DFT results

PBE gives M'-type TaYO4 a lattice constant a of 5.147 Å, a lattice constant b of 5.534 Å, a lattice constant c of 5.333 Å, a density of 7.346 g/cm³, a mean distance to the nearest neighbour of 1.990 Å and a β of the conventional cell of 96.53 °. As measured, TaYO4 (P2/c) has a = 5.109, c = 5.296 Å (powder, synchrotron X-ray diffraction, on the paper's own axes). As measured, TaYO4 (M' monoclinic, P2/c) has a density of 7.55 g/cm³ (lightly doped phosphor). PBE predicts that MoO3 in Pnna, #52 has a theoretical widest gap near the Fermi level of 1.657 eV and a theoretical gap between filled and empty levels of 1.657 eV. In the lab, MoO3 (Pnma) shows a band gap of 2.9 eV. r2SCAN gives SnGeTe2 in Cm, #8 a shortest distance between two atoms of 2.820 Å. LDA predicts that a two-dimensional crystal of beta-ZrNBr (1 layer) has an ionization potential of 6.52 eV. PBE+D3(BJ) predicts that a C dopant on an As site in CuAu-ordered AlGaAs2 in P-4m2, #115 (1 in 16) has a theoretical widest gap near the Fermi level of 1.189 eV and a theoretical gap between filled and empty levels of 0.000 eV. PBEsol predicts that the alpha-CsHF2(100) surface (15.3 Å film) has an ionization potential of 7.50 eV. PBEsol predicts that the B20 FeSi(001) surface (6.6 Å film) (remark: doubtful) has a work function of 4.69 eV. r²SCAN+SOC predicts that MgSr2B2S6 in C2/m, #12 (remark: doubtful: it includes the strain energy of another functional's geometry) has a formation energy of -1.42 eV per atom. MACE-MPA-0 (machine-learned potential) predicts that Cd3Mg2O5 in Cm, #8 has a formation energy of -1.77 eV per atom. HSE06@PBE predicts that Al2H3P3O9 in P6_3/m, #176 has a theoretical widest gap near the Fermi level of 8.171 eV and a theoretical gap between filled and empty levels of 8.171 eV. HSE06@PBE predicts that 4H-ZnS in P6_3mc, #186 has a theoretical smallest direct gap of 3.200 eV. Measurements on it find a band gap of 3.85 eV (4H). PBEsol gives NaLi2Bi3S6 in C2/m (remark: doubtful: it includes the strain energy of another functional's geometry) a formation energy of -0.77 eV per atom. PET-MAD-S 1.6 (machine-learned potential) predicts that IrPtGeSi in Pmn21 has a volume of 15.3 Å³ per atom. SevenNet-0 (machine-learned potential) gives the (111) facet of auricupride (Cu3Au) (6.4 Å film) a surface energy of 1.09 J/m². PET-OMAD-S (machine-learned potential) predicts that the neutral Zr vacancy in ZrHfS2Te2 in Pm, #6 (24-atom cell, from the pure elements) (remark: doubtful: it includes the strain energy of another functional's geometry) has a formation energy of 5.12 eV. AM05 gives AlTi4CN2 in P3m1, #156 a density of states within about 0.4 eV of the Fermi level of 0.344 states/eV per atom. LDA gives the AuCo3(111) surface in Pm-3m, #221 (8.4 Å film) (remark: doubtful: it includes the strain energy of another functional's geometry) a surface energy of 2.02 J/m². PW91 gives the Ga2NAs(11-20) surface in P3m1, #156 (5.4 Å film) (remark: doubtful: it includes the strain energy of another functional's geometry) a surface energy of 0.27 J/m². RPBE+D3 predicts that a Bi dopant on a Te site (site 2 of 2) in Mg4S3Te in Pm, #6 (1 in 4) (remark: doubtful: it includes the strain energy of another functional's geometry) has a substitution energy of 2.33 eV. PBEsol gives IrPt3Si4 in Cm, #8 a density of states within about 0.4 eV of the Fermi level of 0.222 states/eV per atom. PBEsol gives Cl substituting for O (next to 1 Si) in SnSiO4 in Cmmm (under +0.8% of biaxial strain in the (001) plane ({001} on the underlying tetragonal axes), 1 in 16) a mean distance from the doped site to its nearest neighbour of 2.159 Å and a change in volume per atom of 8.096 %. r2SCAN predicts that neutral H in an interstitial position in SiSn in Ama2, #40 (48-atom cell, Sn-rich) has a formation energy of 0.37 eV. mBJ predicts that SiO2 in P6222 has a theoretical band gap of 8.39 eV. As measured, SiO2 (phase not stated) has a band gap of 9.0 eV (indirect). PET-OMat-S (machine-learned potential) gives the CoFe3(010) surface in Cmmm, #65 (4.0 Å film) a surface energy of 2.43 J/m². r2SCAN gives the GaGdMg(10-10) surface in P-62m, #189 (18.8 Å film) (remark: doubtful) a density of states within about 0.2 eV of the Fermi level of 0.353 states/eV per atom and a spin polarisation near the Fermi level of -22.73 %. MACE-MPA-0+D3(BJ) (machine-learned potential) predicts that TiZr2HfS4O4 in C2, #5 has a formation energy of -2.31 eV per atom. PET-OMat-S (machine-learned potential) predicts that Sb substituting for S (next to 1 Be and 3 Zn) in Mg2BeZn2S5 in R3m (1 in 20) has a substitution energy of 3.40 eV. PW91 predicts that the (010) surface of HfVO4 in Pc (4.9 Å film) has a net magnetic moment of 0.17 μB per atom. PBE gives Sn2Mn6YGe4 in P-6m2, #187 a net magnetic moment of 0.93 μB per atom. LDA gives MoTiNH in R3m, #160 a theoretical band gap of 0.00 eV. PBE gives AlIn2AsSb2 in Cm, #8 a volume of 31.9 Å³ per atom. r2SCAN gives a Hf dopant on a Zr site in Co7Zr4Si6 in Im-3m, #229 (1 in 8) a density of states within about 0.4 eV of the Fermi level of 0.509 states/eV per atom.